Calculated properties

Q: What does GGA-PBEsol give for CuCoLa2Sb4 in P-4m2, tetragonal?
A: The mean atomic volume is 23.8 A^3/atom.

Task: estimate the PBE+D4 result for a 2D slab of LiBr.
Answer: ionisation energy 7.31 eV

Q: What does r²SCAN give for Ba2LaCu3O7 in Pmmm (+2% biaxial strain in the (001) plane, other dimensions held)?
A: The average nearest-neighbour interatomic distance is 2.137 angstrom, the shortest La–neighbor distance in the first coordination shell is 2.524 angstrom and the d_max from La to its first coordination shell is 2.545 angstrom.

Q: What does TPSS give for Ta3N5 in Cmcm?
A: The electron band mass is 0.41 m0.

Task: estimate the GGA-PBEsol result for ZnHgSSe in R3m, rhombohedral (+1% strain applied along the [0001] axis) (remark: doubtful: the gap is so narrow that the bands may be crossed or inverted).
Answer: calculated Eg (direct) 0.144 eV

Task: estimate the DFT-LDA result for VAuO2 in R-3m, rhombohedral (↑↓↑↓ spin stacking of (0001) planes).
Answer: N(E) within ~0.4 eV of EF 0.521 states/eV per atom and highest spin moment of any atom 0.902 μ_B

Task: estimate the GGA-PBEsol result for NbCuO3 in R3c, rhombohedral.
Answer: mean atomic volume 10.9 A^3/atom
Experiment gives NbCuO3 (C2/m) a volume of 13.54 Å³/atom (diffraction).

Q: What does GGA-PBE give for MgZnSe2 in Cm (+1.2% uniaxial strain along [001])?
A: The mean atomic volume is 25.9 A^3/atom.

Task: estimate the MACE-MPA-0 (machine-learned potential) result for ZnMg6S7 in R-3m, rhombohedral.
Answer: GH 43.51 GPa, E_Hill 108.6 GPa, elastic stiffness constant C11 133.8 GPa, elastic stiffness constant C12 44.93 GPa, elastic stiffness constant C13 37.10 GPa and elastic stiffness constant C33 140.7 GPa

Q: What does GGA-PBE give for B2 RuTi in Pm-3m?
A: The heat of formation is -0.75 eV per atom.
When it is measured, the formation enthalpy is -154 kJ/mol (by calorimetry).

Task: estimate the MACE-MPA-0 (machine-learned potential) result for CeAuSb2 in P4/nmm.
Answer: heat of formation -0.71 eV per atom

Q: What does GGA-PBEsol give for calcite-type MnCO3?
A: The highest spin moment of any atom is 4.351 μ_B.
Experiment gives it an ordered moment of 5 μB (calcite, for Mn).

Task: estimate the EAM (force field) result for AlCuTi2 in Pmmm, orthorhombic (remark: doubtful: it relaxed to a cell whose proportions differ from the given one's by over 8%).
Answer: lowest zone-center optical phonon frequency (negative if imaginary) 106.2 cm-1

Q: What does optB88-vdW give for rock-salt HfC in Fm-3m, cubic?
A: The bulk modulus B0 is 243 GPa.
When HfC (Fm-3m) is measured, the bulk modulus is 241 GPa (298 K).

Q: What does GGA-PBE give for AlGa2InO6 in R3, rhombohedral (under biaxial strain of +1% in the (0001) plane)?
A: The E_strain is 2.506 meV per atom and the mean biaxial stress (tension positive) is 4.095 GPa.

Q: What does GGA-PBEsol give for CaSi2 in Fm-3m, cubic?
A: The heat of formation is 0.45 eV per atom.
In the lab, CaSi2 (C12, R-3m) shows a formation enthalpy of -0.522 eV/atom (298 K).

Task: estimate the rev-vdW-DF2 result for GeBiSb3Te7 in P3m1, trigonal (under biaxial strain of +1.5% in the (0001) plane).
Answer: lattice constant a 4.390 angstrom, unit cell dimension c 23.35 angstrom, crystallographic density Dx 6.561 g/cm^3, average nearest-neighbour interatomic distance 3.060 angstrom, shortest Sb–neighbor distance in the first coordination shell 3.042 angstrom and d_max from Sb to its first coordination shell 3.211 angstrom

Task: estimate the MACE-MPA-0 (machine-learned potential) result for ZrHfSi2O8 in I-4m2, tetragonal (at 3 GPa).
Answer: mean atomic volume 11.0 A^3/atom

Task: estimate the PET-OMat-S (machine-learned potential) result for a 2D slab of Sn2STe (isotropic in-plane strain of +2%).
Answer: E_strain 7.616 meV per atom and mean in-plane 2D stress (positive = tensile) 1.192 N/m

Task: estimate the GGA-PBEsol result for B1 HoAs (under biaxial strain of -1.5% in the (110) plane) (remark: not the ground state).
Answer: net magnetic moment μ 1.92 Bohr magnetons per atom

Task: estimate the mBJ result for Pb8S3Se5 in Pm, monoclinic (remark: doubtful).
Answer: hole effective mass (harmonic mean over directions) 0.177 m0

Q: What does r2SCAN+rVV10 give for Mo4Se3S5 in Cm, monoclinic (under biaxial strain of -3.6% in the (100) plane)?
A: The hole effective mass (harmonic mean over directions) is 1.076 m0.

Task: estimate the GGA-PBE result for Ag3CuNi2Sn2 in P-4m2.
Answer: N(E) within ~0.2 eV of EF 0.433 states/eV per atom

Q: What does PET-OMat-S (machine-learned potential) give for Sn2GeSi3N8 in C2, monoclinic (under biaxial strain of -1.6% in the (001) plane)?
A: The mean atomic volume is 11.5 A^3/atom.

Q: What does r²SCAN give for a 2D slab of ZrS2?
A: The conduction band minimum below the vacuum level is 5.23 eV.

Q: What does WC give for NbTaC in P2/m, monoclinic (remark: doubtful: it includes the strain energy of another functional's geometry)?
A: The heat of formation is -0.62 eV per atom.

Q: What does GGA-PBEsol give for NiPtHf2Ge2 in P-4m2, tetragonal (under biaxial strain of +1% in the (001) plane)?
A: The mean atomic volume is 17.8 A^3/atom.

Task: estimate the GGA-PBEsol result for NiSi2 in Fm-3m (-3% uniaxial strain along [001]) (remark: without LO-TO splitting).
Answer: highest optical phonon frequency at Γ 368 cm-1

Task: estimate the PET-MAD-S 1.6 (machine-learned potential) result for SnSi4CGe4 in R3m, rhombohedral.
Answer: bulk modulus B0 80 GPa

Q: What does GGA-PBEsol give for TlY2P3 in P-6m2, hexagonal?
A: The heat of formation is -0.78 eV per atom.

Q: What does HSE06@PBE give for Al5Ga3N8 in P-4 (-2.4% biaxial strain in the (100) plane)?
A: The calculated Eg (direct) is 4.456 eV.

Task: estimate the SevenNet-0 (machine-learned potential) result for TaNb5N6 in Imm2 (-1% uniaxial strain along [001]).
Answer: mean atomic volume 11.0 A^3/atom